Al3 Ni1 Ti2 (space group P6₃/mmc, hexagonal) / r2SCAN / V/N 14.8 Å³/atom
Ba3 Lu4 O9 (space group R3, rhombohedral), (01-12) facet / r2SCAN / specific surface energy 0.98 J/m²
Pb6SiO8 (space group P63mc) / r2SCAN / theoretical density 7.73 g/cm3 / energy relative to competing phases 15 meV/atom / cohesive energy per atom 4.56 eV atom⁻¹
La1 Mg1 Ru1 (space group C2/m, monoclinic) / r2SCAN / elastic shear modulus 21 GPa / modulus of elasticity in tension 56 GPa
O2 Rb1 Sm1 (space group R-3m, rhombohedral) / r2SCAN / elastic shear modulus 47 GPa / modulus of elasticity in tension 118 GPa
Cs24Pr7TiO24 (space group Cm) / r2SCAN0 / theoretical density 4.91 g/cm3 / energy relative to competing phases 86 meV/atom
Pr2Pd2Cd (space group P4/mbm) / r2SCAN / theoretical density 8.37 g/cm3 / energy relative to competing phases -10 meV/atom / D(E_F) 0.60 per eV per atom
As2 Cd1 Sr2 (space group Cmc2₁, orthorhombic) / r2SCAN+rVV10 / V/N 28.5 Å³/atom [measured: volume 28.52 Å³/atom (150 K, diffraction)]
Na1 Rb1 S1 (space group P4/nmm, tetragonal) / r2SCAN+rVV10 / incompressibility 26 GPa
MnAl5 (space group P-62m), (21-30) surface / r2SCAN / specific surface energy 1.15 J/m²
Zr3Te2 (space group I4/mmm) / rev-vdW-DF2 / V/N 25.1 Å³/atom
As1 Se2 Tl1 (space group P2₁/c, monoclinic) / HSE06 / computed band gap E_g 1.62 eV
rock-salt hafnium monocarbide, (100) facet / r2SCAN (remark: on (100), next to C and Hf) / DFT-r2SCAN reaction barrier for H₂ dissociation from the adsorbed molecular precursor 0.63 eV / dissociative adsorption barrier of gas-phase H₂ (r2SCAN) 0.49 eV / r2SCAN energy of H₂ fragments coadsorbed on neighboring sites 0.28 eV / r²SCAN transition state energy for dissociative chemisorption of H₂ 0.49 eV
Rb3Mo2Cl9 (space group P63/mmc), (0001) surface / r2SCAN+U+rVV10 / specific surface energy 0.19 J/m²
C5 Hf1 Ta5 (space group Cm, monoclinic), (131) facet, slab: large / the study of adsorption in BEEF-vdW (on RPBE's structures) / BEEF-vdW error estimate for E_ads(H) 0.09 eV
Ba2Ga3Ge (space group Fmmm) / r2SCAN+rVV10 / incompressibility 47 GPa
As1 Cu1 In2 Te2 (space group I-4m2, tetragonal) / r2SCAN+rVV10 / heat of formation -0.34 eV atom⁻¹
Mo2 Nb3 Ru1 (space group P4/mmm, tetragonal), (001) facet / r2SCAN / specific surface energy 2.65 J/m²
La2ZnTiO6 (space group P21/c) / r2SCAN / elastic shear modulus 73 GPa / modulus of elasticity in tension 190 GPa
P3 S1 Y4 (space group I4/mmm, tetragonal), (001) facet / r2SCAN / r2SCAN-calculated energy of nondissociative adsorption of NH₃ -0.90 eV
Ga2 Ge1 Se1 (space group P-4m2, tetragonal) / HSE06 / computed direct gap E_g^dir 0.85 eV / computed band gap with SOC 0.77 eV
strontium dialuminate (SrAl₄O₇) (space group C2/c, monoclinic) / an optimally tuned hybrid (PBE-based) / optimally tuned α_SR 37.2 % / spread Ω of the Wannier function used in the optimal tuning 0.90 Å²
Al7 B1 Cu8 S32 Zn16 (space group I-42m, tetragonal) / B3LYP / theoretical density 3.65 g/cm3 / energy relative to competing phases 11 meV/atom
Ba3 Br1 O2 (space group P2₁/m, monoclinic), (20-1) facet / r2SCAN (remark: perhaps lowered by a distortion) / specific surface energy 0.34 J/m²
O20 V5 W3 (space group P1, triclinic) / r2SCAN+U / elastic shear modulus 52 GPa / modulus of elasticity in tension 137 GPa
Ag1 Al1 Se4 Zn2 (space group I-4, tetragonal), (110) facet / r2SCAN / specific surface energy 0.55 J/m²
Be7 Cd16 O24 Zn1 (space group Pm, monoclinic) / r2SCANh / heat of formation -1.69 eV atom⁻¹
La1 O1 Sb1 Zn1 (space group P4/nmm, tetragonal), (101) facet / r2SCAN+rVV10 / specific surface energy 0.86 J/m²
ScZnIn (space group P63mc) / r2SCAN / magnetization M 0.00 μ_B/atom
ordered Tl₆Mg₀.₇₅Zn₀.₂₅Cl₈ (space group Pm-3m, cubic) / HSEsol / computed band gap E_g 3.23 eV
Ag2 Se3 Sn1 (space group Cc, monoclinic), (11-2) facet / r2SCAN+rVV10 (remark: perhaps lowered by a distortion) / specific surface energy 0.44 J/m²
As1 F48 N15 S16 (space group Cm, monoclinic) / HSE06+D3 / V/N 16.2 Å³/atom